Simulation summary

We ran r²SCAN+SOC on Sc₄Ir₂Au intermetallic [R-3m] and found that its volume is 19 Å³/atom.
When HgZn4Se3Te2 [Imm2] is calculated with Stillinger-Weber (force field), the volume is 26 Å³/atom.
When B4N3P [Cm] is calculated with vdW-DF2, the volume is 8 Å³/atom.
We ran DFT (LDA) on rock-salt TiC [Fm-3m] and found that its volume is 10 Å³/atom. In experiments on it, the volume is 10.13 Å³/atom (diffraction).